Simulation summary

Formula & Space group & Case & measured & Functional & Remark & Result \\
\hline
InAg$_7$ & Fmmm, No. 69 & - & - & DFT (LDA) & doubtful: it includes the strain energy of another functional's geometry & ΔE$_f$ -0.01 eV per atom \\
Ga$_2$S$_2$Te & R$\bar{3}$m, No. 166 & (0001) biaxial strain, ε = -3% & - & r²SCAN+D3(BJ) & - & lattice parameter a 3.534 Å; unit-cell edge length c 28.56 Å; calculated density 5.341 g/cm3; mean nearest-neighbour distance 2.451 Å; shortest bond length from Ga to its first coordination sphere 2.330 Å; maximum first-shell Ga–neighbour separation r$_{max}$ 2.330 Å \\
Al$_2$InP$_2$Sb & Cm, No. 8 & - & - & DFT-PBEsol & - & cell volume per atom 24.6 Å^3/atom \\
CdMg$_3$S$_4$ & P$\bar{4}$3m, No. 215 & - & - & G0W0+BSE & - & median optical transition energy 6.957 eV \\
V$_4$BaO$_6$ & P4/mmm, No. 123 & - & - & DFT (r2SCAN) & - & density of electronic states g(E) within roughly 0.4 eV on either side of the Fermi level 0.377 states/eV per atom \\
Al$_4$Pd$_3$AgBa$_2$ & P$\bar{4}$m2, No. 115 & - & - & hybrid DFT (HSE06) & - & density of electronic states g(E) within roughly 0.2 eV on either side of the Fermi level 0.469 states/eV per atom \\
C$_8$H$_4$As$_2$ & P2$_1$/c, No. 14 & - & - & rVV10 & - & electron band mass 1.26 m0 \\
WVHf$_2$C$_4$ & C2/m, No. 12 & - & - & SevenNet-0 (machine-learned potential) & without LO-TO splitting & highest phonon wavenumber at q = 0 (without LO–TO splitting) 675 1/cm \\
LiNbO3-type TiMgO$_3$ & - & - & TiMgO3 (geikielite, rhombohedral, R-3): formation enthalpy -1573 kJ/mol (298 K) & DFT (r2SCAN) & - & ΔE$_f$ -3.22 eV per atom \\
C10Br8N2 & P21/c & - & - & optPBE-vdW & doubtful & electron band mass 2.77 m0 \\
Na$_3$PS$_4$ & Pmn2$_1$, No. 31 & - & - & DFT-PBEsol & doubtful & hole effective mass (harmonic mean over directions) 2.333 m0 \\
SnZr$_4$InN$_4$ & Cm, No. 8 & - & - & revTPSS & doubtful: it includes the strain energy of another functional's geometry & ΔE$_f$ -0.99 eV per atom \\
Ni$_3$Pt$_2$Pd$_3$ & R3m, No. 160 & at 12 GPa & - & DFT (r2SCAN) & - & density of electronic states g(E) within roughly 0.2 eV on either side of the Fermi level 0.617 states/eV per atom; spin polarization around the Fermi energy -34.67 %; largest local magnetic moment (spin contribution) 1.037 μB \\
CoPbBaGe$_2$ & I4mm, No. 107 & - & - & vdW-DF2 & - & ΔE$_f$ -0.21 eV per atom \\
ULi$_6$O$_6$ & R$\bar{3}$m, No. 166 & uniaxial [1$\bar{1}$00] strain of +3%, laterally clamped & - & DFT (r2SCAN) & - & theoretical lowest direct bandgap 2.353 eV \\
Zn$_6$STe$_5$ & P3m1, No. 156 & (10$\bar{1}$0) biaxial strain, ε = +1.5% & - & hybrid DFT (HSE06) & - & cell volume per atom 27.9 Å^3/atom \\
Al$_2$Cr & Pnma, No. 62 & AFM, alternating (010) planes & - & DFT (r2SCAN) & - & theoretical energy gap 0.00 eV \\
MgPbSeTe & Pmn2$_1$, No. 31 & - & - & hybrid DFT (HSE06) & - & electron band mass 0.25 m0 \\
PbMgSn3Se2Te3 & Amm2 & -1% biaxial strain in the (001) plane & - & DFT-PBEsol & - & cell volume per atom 28.1 Å^3/atom \\
K2Sb2SSe3 & P1 & at 8 GPa & - & DFT (r2SCAN) & - & cell volume per atom 24.0 Å^3/atom \\
ZnMg$_5$S$_4$TeSe & Pm, No. 6 & - & - & DFT (r2SCAN) & - & ⟨d⟩ from the Mg site to its 4 NNs 2.517 Å \\
UNiSb2 & P4/nmm & - & - & BEEF-vdW & not the ground state & net spin moment 0.51 μB/atom \\
As4Se2S3 & C2/c & -1.2% uniaxial strain along [100] & - & PET-MAD-S 1.6+D3(BJ) (machine-learned potential) & - & cell volume per atom 25.4 Å^3/atom \\
In$_2$Ni$_2$Au$_7$ & C2/m, No. 12 & - & - & DFT-PBEsol & - & cell volume per atom 17.8 Å^3/atom \\
Zr3Ru2Cu & P4/mmm & - & - & DFT (r2SCAN) & - & density of electronic states g(E) within roughly 0.2 eV on either side of the Fermi level 0.567 states/eV per atom \\
HfMnPd6 & P4/mmm & - & - & PET-OMat-S (machine-learned potential) & - & elastic constant C$_{44}$ 92.74 GPa; ν$_H$ 0.306; isotropic aggregate V$_P$ 4.534 km s⁻¹; S-wave velocity of the polycrystalline material 2.395 km s⁻¹; Debye temperature from elastic wave velocities 319.1 K \\
Hf5PbSe8 & C2/m & +2% biaxial strain in the (100) plane & - & BEEF-vdW & - & density of electronic states g(E) within roughly 0.4 eV on either side of the Fermi level 0.509 states/eV per atom \\
L-Mg$_2$NF & - & - & volume 11.00 Å³/atom (diffraction) & SevenNet-l3i5 (machine-learned potential) & - & cell volume per atom 11.3 Å^3/atom \\
SrMg2AgSi & I4mm & - & - & DFT-PBEsol & - & density of electronic states g(E) within roughly 0.2 eV on either side of the Fermi level 0.406 states/eV per atom \\
C$_2$H$_{12}$B$_2$N$_2$ & P2$_1$/c, No. 14 & at 2 GPa & C2H12B2N2 (P21/c): a = 4.576, b = 6.811 Å (single crystal, 100 K, single-crystal diffraction, on the paper's own axes) & HSE06+D3 & - & lattice parameter a 4.342 Å; b-axis lattice constant 6.485 Å; unit-cell edge length c 9.428 Å; calculated density 1.212 g/cm3; mean nearest-neighbour distance 1.110 Å; shortest bond length from H to its first coordination sphere 1.019 Å \\
LiMnAs & P4/nmm & +1% biaxial strain in the (100) plane & unstrained LiMnAs (P4/nmm): volume 18.72 Å³/atom (diffraction) & DFT-PBEsol & - & cell volume per atom 16.9 Å^3/atom \\
In$_3$PtPd$_2$Ti$_3$ & P$\bar{6}$2m, No. 189 & - & - & r²SCAN+rVV10 & - & ΔE$_f$ -0.55 eV per atom \\